First-principles data

WNbSiC3 [#8] | r²SCAN | average volume per atom: 12 Å3/atom
Ti4Ta3MoC6 [P1] | r²SCAN | average volume per atom: 12 Å3/atom
Y4SiPTeSe [P2/m] | TM | average volume per atom: 25 Å3/atom
CuNiCoTi [#99] | PET-OMat-S (machine-learned potential) | average volume per atom: 12 Å3/atom
AuHgS [C2/m] | r²SCAN | average volume per atom: 25 Å3/atom
YCu2Si2 [Fmmm] | HSE12s | average volume per atom: 16 Å3/atom
Rh20CrV3 [#42] | SevenNet-0 (machine-learned potential) | average volume per atom: 14 Å3/atom
GeO2 (germanium(IV) oxide) [#15] | GGA-PBEsol | average volume per atom: 13 Å3/atom [measured: GeO2 (P42/mnm): volume 9.21 Å³/atom (diffraction)]
Sn3Ga2Ti4Ge3 [#8] | MACE-MPA-0 (machine-learned potential) | average volume per atom: 18 Å3/atom
Ga2ZnPdSr [#119] | PET-OMat-S (machine-learned potential) | average volume per atom: 21 Å3/atom
ordered Ni3In0.5Al0.5 [#123] | GGA-PBEsol | average volume per atom: 12 Å3/atom
Mo3Ta2S5Se5 [#8] | rVV10 | average volume per atom: 20 Å3/atom